{"compound": "Hf3ZrO8", "space_group": "P-4m2", "system": "+3% biaxial strain in the (110) plane, other dimensions held", "method": "PBE", "remark": "doubtful", "hole effective mass (harmonic mean over directions) [m₀]": 1.594}
{"compound": "4H-ZnS", "system": "started as P63mc", "method": "Stillinger-Weber (force field)", "volume per atom [Å³ per atom]": 20, "observed": "volume = 19.81 Å³/atom (4-layer polytype, diffraction)"}
{"compound": "NiAs-type MoN", "space_group": "P6_3/mmc", "system": "+2.25% biaxial strain in the (0001) plane, other dimensions held", "method": "LDA", "DOS within ~0.2 eV of EF [states/eV per atom]": 0.474, "average vF [10⁵ m/s]": 6.792}
{"compound": "Ga2PSb", "space_group": "P-4m2", "system": "-1.2% biaxial strain in the (001) plane", "method": "PBE", "computed band gap [eV]": 0.0}
{"compound": "3R β-CuCNS", "space_group": "R3m", "method": "PBEsol", "enthalpy of formation [eV/atom]": 0.1}
{"compound": "GaVGe2", "space_group": "R3m", "system": "at 2 GPa", "method": "PBE+D3(BJ)", "DOS within ~0.2 eV of EF [states/eV per atom]": 0.696, "average vF [10⁵ m/s]": 4.324}
{"compound": "Mg2Cd2Se3Te", "space_group": "Cm", "system": "-1.2% biaxial strain in the (001) plane", "method": "PBE", "longest Mg–neighbour distance in the first coordination sphere [angstrom]": 2.789, "strain perpendicular to the (001) plane [%]": 1.440}
{"compound": "LaTaP2F2", "space_group": "R-3m", "method": "PBE", "ρ_calc [g/cc]": 6.030, "avg. NN distance rNN [angstrom]": 2.436, "a [angstrom]": 4.006, "length of lattice vector c [angstrom]": 24.95, "average distance from the F site to its 6 nearest neighbors [angstrom]": 2.314}
{"compound": "HfTe2", "space_group": "P-3m1", "method": "vdW-DF", "DOS within ~0.2 eV of EF [states/eV per atom]": 0.143}
{"compound": "MnHg4O5", "space_group": "P3m1", "method": "PBE+U", "computed k-mesh bandgap (can be wider than the actual bandgap, values under 0.1 eV given as 0) [eV]": 0.00}
{"compound": "BaSrHf2O6", "space_group": "Fm-3m", "system": "+0.8% biaxial strain in the (110) plane", "method": "PBE", "computed band gap [eV]": 3.7}
{"compound": "NaCuNb2O6", "space_group": "R3", "method": "PBE", "remark": "doubtful", "hole effective mass (harmonic mean over directions) [m₀]": 3.673}
{"compound": "GeSi5", "space_group": "I-4m2", "system": "-2.25% biaxial strain in the (001) plane", "method": "GFN1-xTB (tight binding)", "ΔE vs. the undeformed cell [meV per atom]": 9.484, "half-trace of the in-plane stress tensor (compression negative) [GPa]": -3.091}
{"compound": "YAlTaNbO8", "space_group": "P2", "system": "+1% uniaxial strain along [010]", "method": "PBE0@PBE", "computed band gap [eV]": 6.0}
{"compound": "wurtzite GaN", "space_group": "P63mc", "method": "PBE", "a [angstrom]": 3.217, "length of lattice vector c [angstrom]": 5.242, "ρ_calc [g/cc]": 5.918, "avg. NN distance rNN [angstrom]": 1.967, "shortest center-to-vertex distance in the Ga coordination polyhedron [angstrom]": 1.967, "longest Ga–neighbour distance in the first coordination sphere [angstrom]": 1.975, "observed": "a = 3.189, c = 5.186 Å (wurtzite, single crystal, 5e+19 carriers per cm³, 298 K, platelets grown at high pressure, high free-electron concentration, X-ray diffraction), density = 6.1 g/cm³ (298 K)"}
{"compound": "α-BeCl2", "space_group": "Ibam", "method": "LDA", "hole effective mass (harmonic mean over directions) [m₀]": 2.920}
{"compound": "In4GaP4As", "space_group": "Imm2", "method": "MACE-MPA-0 (machine-learned potential)", "enthalpy of formation [eV/atom]": -0.3}
{"compound": "ZnSe", "space_group": "P63mc", "system": "on the lattice of ZnS", "method": "PBE", "avg. NN distance rNN [angstrom]": 2.356, "average distance from the Se site to its 4 nearest neighbors [angstrom]": 2.356}
{"compound": "CoPt2NiSi2", "space_group": "R3m", "system": "at 10 GPa", "method": "PBEsol", "DOS within ~0.2 eV of EF [states/eV per atom]": 0.311}
{"compound": "YScAlN3", "space_group": "P3m1", "system": "+1.5% biaxial strain in the (0001) plane, other dimensions held", "method": "GW (G₀W₀@PBE)", "computed band gap [eV]": 1.1}
{"compound": "Nb3Co3SnGeSi2", "space_group": "Pm", "system": "+1% uniaxial strain along [100]", "method": "r2SCAN", "remark": "doubtful: the cells may differ in a second way, such as a distortion that only some of them made, so their differences needn't come from the stated change", "b-axis lattice constant [angstrom]": 3.615, "length of lattice vector c [angstrom]": 6.898, "shortest center-to-vertex distance in the Co coordination polyhedron [angstrom]": 2.221, "longest Co–neighbour distance in the first coordination sphere [angstrom]": 2.627, "mean ε_trans [%]": -0.395}
{"compound": "Au3Sb2Sn", "space_group": "Cmmm", "method": "AM05", "enthalpy of formation [eV/atom]": 0.1}
{"compound": "LaYO3", "space_group": "P3m1", "method": "WC", "computed band gap [eV]": 4.0}
{"compound": "CdMnSe2", "space_group": "P3m1", "system": "on the lattice of CdZnSe2", "method": "rSCAN", "magnetization M [μ_B/atom]": 1.2}